Mo3WSe8, sheet by WC → VBM depth below vacuum 5.42 eV
Mg4TeO7 (space group F-43m), Ga substituting for Mg, 1 in 8 by PET-OMat-S (machine-learned potential) → substitution energy 1.43 eV
hexagonal close-packed titanium by DFT-PBE → length of lattice vector a 2.939 angstrom, lattice parameter c 4.651 angstrom [experiment: a = 2.95, c = 4.68 Å (cph)]
Ir₂RuTiO₈ (space group Cmm2), neutral iridium vacancy (V_Ir) (site 2 of 2), 24-atom simulation cell, with respect to the elemental phases by PET-OMAD-S (machine-learned potential) → E_form 2.77 eV
CoMnS₂ (space group P3̄m1) by DFT-PBE → net magnetization 0.57 μB/atom
Ni (space group Fm-3m), (111) surface, 6.0 Å film by AM05 → workfunction 4.88 eV [experiment: work function = 5.35 eV (fcc, (111) face)]
PtCo(001) surface (space group Pmma), t_film = 9.1 Å by DFT-PBEsol → workfunction 5.39 eV
Co₂Rh(101̄0) surface (space group P3̄m1), t_film = 4.5 Å by DFT-PBEsol → net magnetization 1.49 μB/atom
ordered Sn₀.₂₅Ge₀.₇₅ (space group R3m), neutral tin-on-germanium antisite (Sn_Ge) (next to 3 Ge and 1 Sn), 28-atom host supercell, Sn-rich regime by PET-OMat-S (machine-learned potential) → E_form 0.01 eV
Sc₂AgNaTe₂Se₂ (space group P4/mmm), magnesium dopant on a silver site (Mg_Ag), 1 of 4 replaced by DFT (LDA) → density of electronic states g(E) within roughly 0.4 eV on either side of the Fermi level 0.272 states/eV per atom
ScSbTe₃ (space group P2/m), 2D sheet, 3L by PBE+D3(BJ) → VBM depth below vacuum 5.14 eV
SnHgCO(112̄0) surface (space group R3m), t_film = 7.2 Å by DFT-r2SCAN (remark: doubtful: it includes the strain energy of another functional's geometry) → E_surf 1.11 J m-2